DFT results

Task: estimate the r²SCAN+rVV10 result for α-NaCoPO4.
Answer: magnetization M 0.00 μ_B/atom

Q: What does r²SCAN, against HSE06's band edges give for titanium-site arsenic (AsTi) in lead zirconium titanium oxide (Pb8Zr5Ti3O24) in Pm, #6?
A: The donor ionisation energy (E_C − E_D) is 1.62 eV, the defect acceptor level above the valence band edge is 2.01 eV, the distance of the deepest charge transition level from the closer band edge is 1.62 eV, the defect emission peak energy is 0.75 eV and the classical capture barrier is 0.12 eV.

Q: What does r²SCAN give for Mg4Al3 in P6/mmm?
A: The average volume per atom is 19.9 Å3/atom.

Task: estimate the r²SCAN+U (on a learned potential's structures, which DFT didn't relax again where its forces were small, with any size correction from that potential's own relaxations) result for dolomite CaMg(CO3)2 in R-3.
Answer: lowest energy barrier for long-range migration of interstitial Cu 0.323 eV

Task: estimate the r²SCAN result for a neutral aluminum vacancy (VAl) in LaPt2Al3 intermetallic in C2/m, #12 (Al-rich conditions).
Answer: energy of formation 1.58 eV

Task: estimate the r²SCAN+rVV10 result for a (100) slab of potassium tin sulfide (K2Sn2S3) in I213, #199.
Answer: surface energy per unit area 0.32 J/m2

Task: estimate the a fit to the RPA's screening (on r²SCAN's bands) result for MgSi16O32 in P2/m, #10.
Answer: inverse screening length μ 1.23 Å⁻¹

Task: estimate the HSE06 result for LaO(O2) in Cmcm, #63.
Answer: calculated band gap E_g 1.43 eV

Task: estimate the RPBE result for a (01-12) slab of zirconium tantalum carbide (ZrTa2C3) in P-3m1, #164 (slab: large).
Answer: ΔE_ads(CO) at the RPBE level -0.596 eV

Task: estimate the r²SCAN, against HSE06's band edges result for aluminum-site nickel (NiAl) in ordered Sc0.25Al0.75N in Cm, #8.
Answer: donor ionisation energy (E_C − E_D) 4.00 eV, defect acceptor level above the valence band edge 2.38 eV, distance of the deepest charge transition level from the closer band edge 2.38 eV, defect emission peak energy 2.09 eV and classical capture barrier 1.97 eV

Task: estimate the r²SCAN result for barium lanthanum tantalum oxide (Ba2LaTaO6) in C2/m, #12.
Answer: formation energy -3.39 eV per atom

In experiments on Ti (P63/mmc), the work function is 4.33 eV.
Q: What does r²SCAN give for fcc Ti (001)?
A: The E_vac − E_F is 4.01 eV.

Task: estimate the r²SCAN+rVV10 result for Ba4Bi2O in I4/mmm.
Answer: magnetization M 0.00 μ_B/atom

Q: What does LDA give for the (114) surface of Ni3Pt4Ga in I4/mmm?
A: The surface energy per unit area is 2.03 J/m2.

Q: What does r²SCAN+U give for CaFeO(AsO4) in C2/c?
A: The calculated band gap E_g is 2.40 eV.

Task: estimate the PBEsol result for barium magnesium germanide (BaMg4Ge2) in P42/mnm, #136.
Answer: bulk modulus 46 GPa